Simulation summary

We ran MACE-MPA-0 (machine-learned potential) on Sn3Si5 in R3m and found that its wavenumber of the lowest-lying optical phonon at the Brillouin zone centre (negative if imaginary) is 46.60 cm-1.
When cubic Cu₂O in Pn3̄m, #224 is calculated with PBE+D3, the cell volume per atom is 12.9 Å^3/atom. In experiments on it, the volume is 12.97 Å³/atom (diffraction).
When orthorhombic Ba₂FeVO₆ in Pmm2, #25 (biaxially strained by -3% in the (100) plane) is calculated with GGA-PBEsol, the largest V–ligand distance in the first coordination shell is 1.965 angstrom and the (100) out-of-plane strain is 2.120 %.
We ran r2SCAN meta-GGA on a 2D slab of WMoSe₄ (under an in-plane biaxial strain of +1%) and found that its IP is 5.50 eV.
When cubic BaTiO₃ (+2% (111) biaxial strain, out-of-plane dimension fixed) is calculated with GW (G0W0 from PBEsol), the calculated smallest valence-to-conduction band gap at the same k-point is 2.988 eV. In the lab, unstrained BaTiO3 (Pm-3m) shows a band gap of 3.41 eV (thermal gap from high-temperature equilibrium conductivity (above 600 C), conductivity minimum vs PO2).
When AuTlTe2 in I-4m2 (on the lattice of AgTlTe2) is calculated with r2SCAN+rVV10, the Fermi-surface average of v_F is 7.221 10⁵ m/s.
We ran GGA-PBE on tetragonal NaBaIn₂GaP₄ in P4̄2m, #111 and found that its a-axis length is 6.504 angstrom, its cell parameter along the c axis is 6.090 angstrom, its calculated density is 3.762 g/cm^3, its mean NN distance is 2.646 angstrom, its minimum first-shell coordination distance d_min of Na is 2.571 angstrom and its largest Na–ligand distance in the first coordination shell is 2.571 angstrom.
When Ge3Si3N8 in C2 is calculated with GGA-PBE, the average electron effective mass is 0.39 mₑ.
We ran GGA-PBEsol on trigonal TiMo₃CN₃ in P3m1, #156 (shear strain of +3.38% between the [11̄00] and [0001] directions) and found that its density of states N(E) averaged over approximately E_F ± 0.2 eV is 0.311 states/eV per atom, its strain energy per atom is 8.729 meV/atom and its shear component of the stress tensor is 8.350 GPa.
We ran PET-OMat-S (machine-learned potential) on trigonal MgCd₂SeTe₂ in P3m1, #156 (-0.8% uniaxial deformation along [11̄00]) and found that its strain energy per atom is 0.273 meV/atom and its uniaxial stress σ (positive in tension) is -0.320 GPa.
We ran PBE+U on Na6NiB4O10 in P-1 and found that its a-axis length is 3.841 angstrom, its b lattice parameter is 7.707 angstrom and its cell parameter along the c axis is 10.28 angstrom.
We ran GGA-PBEsol on cubic Rb₂InCuCl₆ in Fm3̄m, #225 (+2.4% (001) biaxial strain, out-of-plane dimension fixed) and found that its strain energy per atom is 3.992 meV/atom and its mean in-plane normal stress in the tension-positive convention is 1.019 GPa.